crystal  space group  case  theory  remark  result  measured
SC16 gallium arsenide  -  -  PET-OMAD-S (machine-learned potential)  -  Vickers hardness (empirical estimate) 5.741 GPa; longitudinal speed of sound in a polycrystal 4.388 km/s; transverse speed of sound in a polycrystal 2.572 km/s; elastic Debye temperature 308.2 K  GaAs (F-43m): longitudinal speed of sound = 5.24 km/s, transverse speed of sound = 3.35 km/s (300 K), Debye temperature = 344 K (0 K); GaAs (sphalerite, F-43m): Vickers hardness = 7.5 GPa (50 g load)
Al3In2N2Sb3  Cm  -  r2SCAN+D3(BJ)  doubtful: it includes the strain energy of another functional's geometry  energy of formation -0.26 eV per atom  -
Na6H2ClF3  Cm  -  HSE  -  energy of formation -1.76 eV per atom  -
ordered Hf0.5Zr0.5O2  P-4m2  -  rev-vdW-DF2  doubtful  hole mass (harmonic mean over directions) 1.232 m_e  -
LaHfBiO6  P312  -  MACE-MPA-0 (machine-learned potential)  -  energy of formation -2.64 eV per atom  -
Al5N2P2Sb  R3m  -  SevenNet-0 (machine-learned potential)  -  energy of formation -0.49 eV per atom  -
TaNb2VN4  Pmm2  at 3 GPa  r²SCAN  -  lattice constant a 2.900 Å; lattice constant b 5.641 Å; lattice constant c 5.004 Å; density 9.609 g/cm³; mean distance to the nearest neighbour 2.165 Å; shortest distance from Ta to its first shell of neighbours 2.155 Å  -
Fe3As  P6_3/mmc  -  GGA-PBEsol  -  Poisson's ratio (Hill average) 0.366; longitudinal speed of sound in a polycrystal 4.707 km/s; transverse speed of sound in a polycrystal 2.162 km/s; elastic Debye temperature 321.7 K  -
BaLaNO  R3m  -0.8% equibiaxial strain in (0001)  MACE-MPA-0 (machine-learned potential)  -  energy relative to the unstrained cell 1.399 meV/atom; mean in-plane stress, positive in tension -1.415 GPa  -
BaNiS2O8  R-3  -  SevenNet-0 (machine-learned potential)  -  volume 13.1 Å³ per atom  -
NaLiZnO2  P3m1  ε_[0001] = -1.2%, uniaxial  HSE  -  mean transverse strain 0.293 %  -
Ni2CuAl4  C2/m  -  GGA-PBEsol  -  elastic Debye temperature 449.9 K  -
He  Fm-3m  -  HSE06+D3  doubtful: two programs disagree under rVV10  density 0.519 g/cm³; mean distance to the nearest neighbour 2.626 Å; lattice constant a 3.714 Å; mean distance from the He site to its 12 nearest neighbours 2.626 Å  -
C22H14  P-1  at 1 GPa  rVV10  doubtful: the cell isn't fully relaxed; without LO-TO splitting  top optical phonon 3123 cm⁻¹  -
C12H24N2S2  P-1  -  DSH  -  calculated smallest direct gap 5.001 eV  -
Sr3Fe2O4Br2  I4/mmm  lattice parameters set to Sr3Fe2O4Cl2 values  r²SCAN  -  net moment 0.69 μB per atom  -
V3CP  Cmcm  -0.5% equibiaxial strain in (001)  EV93  -  density of states within about 0.2 eV of the Fermi level 0.736 states/eV per atom  -
NbW2Mo8  C2/m  -  r²SCAN  -  shortest distance from Nb to its first shell of neighbours 2.752 Å; longest distance from Nb to its first shell of neighbours 2.763 Å  -
CrCu3  Pmmn  +1% equibiaxial strain in (001)  PET-OMat-S (machine-learned potential)  -  volume 12.7 Å³ per atom  -
SiO2 (silica)  Cc  -0.75% equibiaxial strain in (001)  non-SCC DFTB (tight binding)  -  energy relative to the unstrained cell 0.329 meV/atom; mean in-plane stress, positive in tension -0.505 GPa  -
D022 VPt3  I4/mmm  -1.2% equibiaxial strain in (001)  r²SCAN  -  volume 14.6 Å³ per atom  unstrained VPt3 (I4/mmm): volume = 14.36 Å³/atom (diffraction)
BeMn3Te4  P-4m2  -  SevenNet-0 (machine-learned potential)  not the ground state  elastic constant C44 13.45 GPa; Poisson's ratio (Hill average) 0.379; longitudinal speed of sound in a polycrystal 3.445 km/s; transverse speed of sound in a polycrystal 1.521 km/s; elastic Debye temperature 164.8 K  -
InTe2  P-3m1  -  GW (G0W0@PBE)  -  density of states within about 0.2 eV of the Fermi level 0.515 states/eV per atom; mean Fermi velocity 8.521 10⁵ m/s  -
PbHg2Zn2Se5  R3m  -  GGA-PBEsol  -  energy of formation -0.36 eV per atom  -
LuNiC2  P4/nmm  -  PET-OMat-S (machine-learned potential)  -  elastic constant C44 63.31 GPa; Poisson's ratio (Hill average) 0.292; longitudinal speed of sound in a polycrystal 5.424 km/s; transverse speed of sound in a polycrystal 2.937 km/s; elastic Debye temperature 438.6 K  LuNiC2 (monoclinic CDW superstructure, Cm): Debye temperature = 500 K (single crystal, calorimetric, low temperature specific heat)
MoCr3Al2C2  P3m1  -  r²SCAN  -  lattice constant a 2.874 Å; lattice constant c 12.87 Å; density 5.952 g/cm³; mean distance to the nearest neighbour 2.150 Å; shortest distance from Mo to its first shell of neighbours 2.106 Å; longest distance from Mo to its first shell of neighbours 2.106 Å  -
TlSeO2F  P2_1/m  -  GGA-PBEsol  -  energy of formation -1.11 eV per atom  -
Cs2PbF2Br2Cl2  Fmmm  -  HSE  -  volume 33.2 Å³ per atom  -
Fe3Pt2  I4/mmm  on the lattice of Fe3Co2  GGA-PBEsol  -  mean distance to the nearest neighbour 2.356 Å; mean distance from the Pt site to its 8 nearest neighbours 2.549 Å  -
MgSn2Zn3O6  P4mm  -  DFT-LDA  -  energy of formation -1.65 eV per atom  -
HfAuCuIn  F-43m  -  r²SCAN  doubtful  mean Fermi velocity 7.370 10⁵ m/s  -
PtAu  R-3m  -  DFT-LDA  -  energy of formation 0.04 eV per atom  -